Computed values

MACE-MPA-0 (machine-learned potential) predicts that cubic Fe4ZrCa [No. 216] has a Voigt–Reuss–Hill shear modulus of 47.78 GPa, a VRH Young's modulus of 125.3 GPa, a C11 of 162.3 GPa, a C12 of 84.51 GPa and a C44 of 54.83 GPa.

LDA predicts that tetragonal CoF2 (cobalt(II) fluoride) [No. 136] has a V/N of 10.8 Å^3/atom. In the lab, CoF2 (P42/mnm) shows a volume of 11.68 Å³/atom (diffraction).